We ran SevenNet-l3i5 (machine-learned potential) on Hf₃P₂S₃ (space group P-62m) (uniaxially strained by +1.2% along [11-20]) and found that its E_strain is 1.394 meV per atom and its axial stress under uniaxial loading (tensile positive) is 1.929 GPa.
When Cd3ZnTe4 (space group P-43m) is calculated with PBE+D3(BJ), the average volume per atom is 32.6 Å^3/atom.
We ran SevenNet-l3i5 (machine-learned potential) on rock-salt indium antimonide (space group Fm-3m) ((001)-plane biaxial strain: +1%) and found that its E_strain is 1.785 meV per atom and its average in-plane stress (tensile positive) is 0.964 GPa.
We ran rigid-ion Morse (force field) on tetragonal BaTiO3 (space group P4mm) (+1% biaxial strain in the (110) plane) (remark: doubtful) and found that its average volume per atom is 13.0 Å^3/atom. When unstrained BaTiO3 (P4mm) is measured, the volume is 12.86 Å³/atom (diffraction).